DFT results

At the GGA-PBEsol level, RuPt2NiAl4 (Cmmm) shows a DOS near E<sub>F</sub> (about ±0.2 eV) of 0.335 states/eV per atom. At the PBEsol+SOC level, Heusler FeCo<sub>2</sub>Ga (at 3 GPa) shows a calculated band gap of 0.0 eV. When FeCo2Ga (Fm-3m) at ambient pressure is measured, the band gap is 0 eV (metallic, no gap).